Calculated properties

Calculations on TiSiO4 in Cmmm (-1.5% biaxial strain in the (001) plane) with rigid-ion Morse (force field) yield an atomic volume of 9.2 Å³/atom.
Calculations on β-cobalt metal with r2SCAN yield an atomic volume of 10.9 Å³/atom. Experiment gives Co (Fm-3m) a volume of 11.17 Å³/atom (diffraction).
With PET-OMAD-S (machine-learned potential), we obtain for In2AlAsSb2 in Imm2, orthorhombic (4.5 GPa) an atomic volume of 28.0 Å³/atom.
With r²SCAN+rVV10, we obtain for B2 TiPt in Pm-3m, cubic an atomic volume of 15.7 Å³/atom. In experiments on TiPt (Pm-3m), the volume is 16.26 Å³/atom (diffraction).